First-principles data

Compound  Space group  System  Theory  Remark  Highest-frequency Γ mode without LO–TO splitting [cm-1]  observed
AgS$_2$Y  I4$_1$/amd, no. 141  -  r2SCAN meta-GGA  without LO-TO splitting  295  -
MgIrGa  I4mm  +2% biaxial strain in the (001) plane, other dimensions held  PET-OMat-S (machine-learned potential)  without LO-TO splitting  289  -
Fe$_2$NbZr  P4/mmm, no. 123  -  r2SCAN meta-GGA  without LO-TO splitting  233  -
TiWZn$_4$  P4/mmm, no. 123  -  HSE06 hybrid DFT  without LO-TO splitting  228  -
CdPbTeO6  P312  -  SevenNet-l3i5 (machine-learned potential)  without LO-TO splitting  615  -
LiO  C2/m  -  r2SCAN meta-GGA  without LO-TO splitting  879  LiO (P63/mmc): highest zone-centre phonon 788 cm⁻¹ (powder, Raman)
AlGaInSb$_3$  C222$_1$, no. 20  -  PET-OMAD-S+D3(BJ) (machine-learned potential)  without LO-TO splitting  324  -
Cd$_2$Se$_2$TeZn  I$\bar{4}$m2, no. 119  -  Stillinger-Weber (force field)  without LO-TO splitting  303  -
CdHg$_3$Se$_2$Te$_2$  Cmm2, no. 35  -  PET-OMat-S (machine-learned potential)  without LO-TO splitting  156  -
AlAsBGa$_2$N$_3$  Pm, no. 6  -  SevenNet-l3i5 (machine-learned potential)  without LO-TO splitting  823  -
Cd$_5$HgS$_4$Te$_2$  R3, no. 146  -  r2SCAN meta-GGA  without LO-TO splitting  272  -
Cd$_2$S$_2$Se$_3$Zn$_3$  R3m, no. 160  +1% biaxial strain in the (11-20) plane  Stillinger-Weber (force field)  without LO-TO splitting  423  -
SO3  P21/c  +2% biaxial strain in the (010) plane  rVV10  without LO-TO splitting  1427  -
2H-CSi  -  +1.6% biaxial strain in the (11-20) plane  DFT (PBEsol)  without LO-TO splitting  794  unstrained CSi (3C (zinc blende), F-43m): highest zone-centre phonon 797.5 cm⁻¹ (292 K, FTIR reflectance)
Na$_2$O$_4$Se  I$\bar{4}$2m, no. 121  on the lattice of Na2TeO4  DFT (PBEsol)  doubtful: two programs disagree under PBEsol; without LO-TO splitting  826  -
ZnSnF6  P312  -  DFT (PBEsol)  without LO-TO splitting  579  -
CNNbTi  P2$_1$/m, no. 11  -  PET-OMat-S (machine-learned potential)  without LO-TO splitting  653  -
Cd$_2$MgTe$_3$  Cmc2$_1$, no. 36  -1.5% uniaxial strain along [001]  DFT (PBEsol)  without LO-TO splitting  248  -
CaCl$_2$N$_2$  C2/m, no. 12  +2.4% biaxial strain in the (001) plane, other dimensions held  r2SCAN+D3(BJ)  without LO-TO splitting  2411  -
Sr2IrH5  I4mm  -  DFT (PBEsol)  without LO-TO splitting  1948  -
B2 RuAl  Pm-3m  -  DFT (PBEsol)  without LO-TO splitting  321  -
Br$_3$FK$_2$V  Immm, no. 71  on the lattice of K2VCl3F  PET-OMat-S (machine-learned potential)  without LO-TO splitting  407  -
Hg$_4$Se$_2$Te$_3$Zn  R3m, no. 160  -  rev-vdW-DF2  doubtful: the pseudopotential, basis or grid may have caused an error; without LO-TO splitting  187  -
MgSe$_2$Zn  P$\bar{4}$m2, no. 115  at 6 GPa  DFT (PBEsol)  without LO-TO splitting  344  -
Ca2La2Rh  P4/mmm  -  DFT (PBEsol)  without LO-TO splitting  206  -
YPSe4  P-1  at 0.5 GPa  HSE06+D3  without LO-TO splitting  489  -
In4AsPSb2  Cm  +2.4% shear strain between [010] and [100]  PET-OMat-S (machine-learned potential)  without LO-TO splitting  281  -
CNNb$_2$Ta$_2$  Pm, no. 6  -  PET-OMAD-S (machine-learned potential)  without LO-TO splitting  684  -
B$_2$Cl$_3$I$_3$  Pm, no. 6  at 1.5 GPa  rVV10  without LO-TO splitting  870  -
In3GaS3Se3  R3  -1% biaxial strain in the (0001) plane  DFT (PBEsol)  without LO-TO splitting  289  -
Ge$_2$O$_7$Y$_2$  C2/m, no. 12  +1% biaxial strain in the (001) plane  PBEsol+SOC  without LO-TO splitting  923  -
W2Mo  Cmcm  -  HSE06 hybrid DFT  without LO-TO splitting  263  -